Formula, Space group, Case, Functional, Result, measured
Aurivillius-phase SrBi2Ta2O9, "Cmc21, no. 36", -, r2SCAN meta-GGA, density 8.66 g/cm³; energy above competing phases -19 meV/atom; cohesive energy 6.02 eV/atom, "density 8.785 g/cm³ (orthorhombic layered perovskite, theoretical density from lattice constants)"
Cs2TlScI6, "Fm-3m, no. 225", -, r2SCAN meta-GGA, density 4.40 g/cm³; energy above competing phases 28 meV/atom; cohesive energy 2.95 eV/atom, -
LaAcCrS4, I4mm, -, r2SCAN+rVV10, states at Fermi level 0.041 per eV per atom, -
LiAgBe4, "F-43m, no. 216", -, r2SCAN+rVV10, formation energy 0.0 eV/atom, -
Li4H, "R-3m, no. 166", -, linear response in PBEsol, electron-phonon coupling λ 0.55, -
NaClO3, P213, -, r2SCAN meta-GGA, volume 14 Å³/atom, volume 14.24 Å³/atom (diffraction)
ReAsO6, "R-3, no. 148", -, r2SCAN meta-GGA, "strongest infrared line 717 cm⁻¹; strength of the strongest infrared line 4733 km/mol per formula unit; strength per volume of all the infrared lines 197.32 km/mol per Å³; highest vibration at Γ, without the longitudinal shift 982 cm⁻¹", -
D022 HfAl3, -, -, r2SCAN+rVV10, net magnetic moment 0.0 μB/atom, -
Nb5Sb4, "I4/m, no. 87", -, r2SCAN meta-GGA, volume 21 Å³/atom, volume 21.02 Å³/atom (diffraction)
CsSnIBr2, "P4/mbm, no. 127", -, "r2SCAN, of the electrons alone", birefringence 0.747; refractive index 2.549, -
K3TaSe4, "Pnma, no. 62", -, r2SCAN+rVV10 with independent particles and HSE06's gap, absorption coefficient at 589 nm 0.00 per μm, -
Cs3Nb(O2)4, "I-42m, no. 121", -, r2SCAN+rVV10, net magnetic moment 0.0 μB/atom, -
YRh3Zn2, "P6/mmm, no. 191", -, r2SCAN meta-GGA, net magnetic moment 0.0 μB/atom, -
CuBe2BS4, "I-4, no. 82", "temperature: 600, bands: hse06, carriers: holes, doping: 19", "AMSET (r2SCAN's bands fitted to HSE06's, with spin-orbit coupling)", mobility of holes at 600 K by AMSET 33 cm²/(V s); mobility of holes at 600 K by AMSET along the second-best axis 34 cm²/(V s); share of polar phonons in the pure crystal's scattering of holes at 600 K 84 %; rate at which polar phonons scatter holes in the pure crystal at 600 K 56.5 per ps; mobility with 10¹⁹ holes per cm³ at 600 K by AMSET 22 cm²/(V s); conductivity with 10¹⁹ holes per cm³ at 600 K by AMSET 35 S/cm, -
Ba8RhBi, "R-3, no. 148", -, r2SCAN meta-GGA, net magnetic moment 0.2 μB/atom, -
Cs2ZrO3, Cmcm, -, r2SCAN meta-GGA, "electronic permittivity 3.33; lowest optical vibration at Γ 45 cm⁻¹; highest vibration at Γ, with the longitudinal shift 725 cm⁻¹; mean frequency of the polar vibrations 62 cm⁻¹; ions' part of the static permittivity 10.3", -
SrLa3Si4, "Amm2, no. 38", -, GGA-PBEsol, density 5.07 g/cm³; states at Fermi level 0.80 per eV per atom, -
Na2LuO2, "R-3m, no. 166", -, r2SCAN+rVV10, least plasma energy over polarisations 0.21 eV; share of sunlight that a flat surface absorbs 52 %; plasmonic quality −ε1/ε2 at 633 nm 0.00; reflectance at 633 nm 56 %; transmittance of daylight through a film 10 nm thick 95 %; contrast of the reflectance between polarisations at 633 nm 59 points, -
AgCdBr3, "R-3, no. 148", -, HSE06 hybrid DFT, volume 31 Å³/atom, -
Sr(IO3)2, "P21, no. 4", -, r2SCAN meta-GGA, "electronic permittivity 3.52; lowest optical vibration at Γ 48 cm⁻¹; highest vibration at Γ, with the longitudinal shift 844 cm⁻¹; mean frequency of the polar vibrations 84 cm⁻¹", -
CsInH4, "R3m, no. 160", -, HSE06 hybrid DFT, calculated band gap 5.5 eV, -
Tl3BO3, "P63/m, no. 176", -, "r2SCAN, of the electrons alone, at long wavelengths", birefringence 0.055; refractive index 2.400, -
YScC, "R3m, no. 160", -, r2SCAN meta-GGA, net magnetic moment 0.1 μB/atom, -
BiInTe2, "R-3m, no. 166", -, HSE06 hybrid DFT, formation energy -0.3 eV/atom, -
Cu3TeS2, P3m1, -, r2SCAN meta-GGA, formation energy -0.1 eV/atom, -
Hg3NbOF5, "Cm, no. 8", -, vdW-DF3-opt2, net magnetic moment 0.0 μB/atom, -
Mg2Ir5CuB2, "P4/mbm, no. 127", -, r2SCAN meta-GGA, width of the hyperbolic range of photon energy 0.00 eV; chroma C* 4; lightness L* 74; redness a* 3; yellowness b* 1; least plasma energy over polarisations 2.87 eV, -
Cs3PtGe4, "Pmmn, no. 59", -, r2SCAN+rVV10, ratio of the highest to the middle plasma frequency 3.8, -
ZnP5S3, "P-1, no. 2", -, r2SCAN+rVV10, volume 21 Å³/atom, -
RuCuBe2, Fm-3m, -, anisotropic Eliashberg theory in PBEsol, superconducting temperature by anisotropic Eliashberg theory 0.0 K, -
alpha-BaZn2P2, -, temperature: 300, r2SCAN+rVV10, lattice thermal conductivity in its best direction at 300 K by the Boltzmann equation in r2SCAN 4.71 W/(m K); mean lattice thermal conductivity with one isotope of each element at 300 K by the Boltzmann equation in r2SCAN 3.67 W/(m K); share of the heat-carrying phonons' scattering that is by four-phonon collisions at 300 K by the Boltzmann equation in r2SCAN 5 %; free path beyond which half of the heat is carried at 300 K by the Boltzmann equation in r2SCAN 51.0 nm, -
Rb2BiH, Pnma, shells: Bi 6p, PBEsol-1/2 on Bi 6p, band gap in PBEsol-1/2 on Bi 6p 1.73 eV, -